First-principles data

Crystal, Space group, Case, Functional, Cell volume per atom [A^3/atom], expt.
ZrSiC2, R3m, -, DFT-r2SCAN, 13, -
CsCl-type LaZn, -, -, MS2, 25, volume = 26.37 Å³/atom (diffraction)
hexagonal BaHgPbSe₃, No. 174, at 8 GPa, PET-OMat-S (machine-learned potential), 29, -
wurtzite ZnSe, P63mc, -, DFT-r2SCAN, 23, volume = 22.39 Å³/atom (diffraction)